Calculated properties

WZ indium(III) phosphide (uniaxial [1-100] strain of +1.6%) was studied in SevenNet-l3i5 (machine-learned potential) (remark: without LO-TO splitting), where its highest zone-center phonon equals 329 cm-1. Experiment gives unstrained InP (zinc blende (B3), F-43m) a highest zone-centre phonon of 306.9 cm⁻¹ (confocal micro-Raman).

LuPb2AsO6 (space group P4/mmm) was studied in CHGNet 0.3.0 (machine-learned potential) (remark: without LO-TO splitting), where its highest zone-center phonon equals 799 cm-1.